Calculated properties

Bi1 I1 Sr2 (R-3m, rhombohedral) was studied in DFT (PBEsol), where its incompressibility equals 23 GPa. Mn3 W5 (I4/mmm, tetragonal) was studied in MACE-MPA-0 (machine-learned potential), where its incompressibility equals 234 GPa. As2 Ba1 O11 Ta2 (R-3m, rhombohedral) was studied in SevenNet-l3i5 (machine-learned potential), where its incompressibility equals 73 GPa. Hf1 Mg1 Pd2 (Fm-3m, cubic) was studied in SevenNet-0 (machine-learned potential), where its incompressibility equals 124 GPa. Ge1 Os4 P3 Sr2 (Amm2, orthorhombic) was studied in MACE-MPA-0 (machine-learned potential), where its incompressibility equals 80 GPa. Within PET-OMat-S (machine-learned potential), Al2 C2 N1 Ti5 (R-3m, rhombohedral) is found to have an incompressibility of 150 GPa. Cs2 La2 S1 Se3 (P3m1, trigonal) was studied in optPBE-vdW, where its incompressibility equals 34 GPa. Ag2 N2 Ti1 (P-3m1, trigonal) was studied in PET-MAD-S 1.6 (machine-learned potential), where its incompressibility equals 150 GPa. Within PET-OMat-S (machine-learned potential), Cu2 Hg1 S1 Se3 Sn1 (Amm2, orthorhombic) is found to have an incompressibility of 53 GPa. Ga1 Ni4 Sc5 (P4/mmm, tetragonal) was studied in PET-OMat-S (machine-learned potential), where its incompressibility equals 99 GPa. Cu1 Sc1 (Pm-3m, cubic) (at the lattice parameters of ScAg) was studied in DFT (PBEsol), where its incompressibility equals 47 GPa. Within SevenNet-l3i5 (machine-learned potential), Br1 H1 O1 Sr1 (C2/m, monoclinic) is found to have an incompressibility of 26 GPa. When CdTe (F-43m) is measured, the bulk modulus is 42 GPa (zincblende, powder, high-pressure XRD). zincblende cadmium(II) telluride was studied in DFT-LDA, where its incompressibility equals 48 GPa. Al2Nb2C3 (C2/m) was studied in PET-MAD-S 1.6 (machine-learned potential), where its incompressibility equals 191 GPa. Within PET-MAD-S 1.6 (machine-learned potential), Cl5 Rb1 Zn2 (C2, monoclinic) is found to have an incompressibility of 9 GPa. Cs3 F4 In1 (R3m, rhombohedral) was studied in SevenNet-l3i5 (machine-learned potential), where its incompressibility equals 13 GPa. Within MACE-MPA-0+D3(BJ) (machine-learned potential), B2 Ga1 O6 Y1 (R-3, rhombohedral) is found to have an incompressibility of 160 GPa. Within DFT (PBEsol), Au3 La4 Pb1 (Pmm2, orthorhombic) is found to have an incompressibility of 67 GPa. Al8 Ga4 La2 Pd1 Pt1 (I4/mmm, tetragonal) was studied in HSE06 hybrid DFT, where its incompressibility equals 97 GPa. Fe1 Mn2 Ni8 Pt1 (Cm, monoclinic) was studied in DFT (PBEsol), where its incompressibility equals 214 GPa. Within MACE-MPA-0 (machine-learned potential), Al6 Si5 (R-3c, rhombohedral) (at the lattice parameters of Al6Ge5) is found to have an incompressibility of 56 GPa. Within rev-vdW-DF2, F5 N2 Sb1 (Immm, orthorhombic) is found to have an incompressibility of 16 GPa. Ir1 Ni3 Pt4 Si4 (Pm, monoclinic) was studied in SevenNet-0 (machine-learned potential), where its incompressibility equals 204 GPa. RbAuTeSe2 (C2/c) (on the lattice of CsAuTeSe2) was studied in DFT (PBEsol), where its incompressibility equals 12 GPa.